4H-carborundum in P6<sub>3</sub>mc, no. 186, external pressure of 15 GPa; PET-OMAD-S (machine-learned potential); volume: 9.7 A^3/atom; vs measured: SiC (R3m) at ambient pressure: volume = 10.33 Å³/atom (diffraction)
Sr3SeTe2 in P-3m1; DFT (r2SCAN); hole conductivity effective mass (directional harmonic mean): 0.429 m0